Computed values

Task: estimate the r²SCAN result for the (100) surface of Nb2C in Pnma (5.4 Å film).
Answer: mean distance to the nearest neighbour 2.118 Å, distance between the film's outermost nuclei 4.036 Å and shortest distance between two atoms 2.087 Å

Q: What does PBE give for Sb substituting for Ge (next to 3 Si and 1 Sn) in SnSi2Ge3 in P3m1 (16.7% Sb)?
A: The density of states within about 0.4 eV of the Fermi level is 0.285 states/eV per atom.

Q: What does PBE give for a thin film exposing the (110) face of MnNi₂Si (about 8 Å thick)?
A: The lattice constant a is 4.027 Å, the lattice constant b is 5.696 Å, the mean distance to the nearest neighbour is 2.418 Å and the height between the outermost atoms is 6.476 Å.

Q: What does r²SCAN+rVV10 give for Sb substituting for Ge in SiGe in Imm2 (1 in 16) (remark: doubtful: it includes the strain energy of another functional's geometry)?
A: The substitution energy is 0.94 eV.

Q: What does SevenNet-0 (machine-learned potential) give for B20 MnSi?
A: The volume is 11.6 Å³/atom.
Experimentally, it has a volume of 11.84 Å³/atom (diffraction).

Q: What does LDA give for the (1 1 0) face of WP₂ in C2/m (11.6 Å film)?
A: The density of states within about 0.2 eV of the Fermi level is 0.469 states/eV per atom.

Task: estimate the PET-MAD-S 1.6+D3(BJ) (machine-learned potential) result for Ga₃Al₄P₂As₅ in Cm.
Answer: bulk modulus 72 GPa

Task: estimate the PBE result for C substituting for Ge (site 1 of 6) in SnSi5Ge6 in Pm (1 in 12).
Answer: computed gap between filled and empty levels 0.000 eV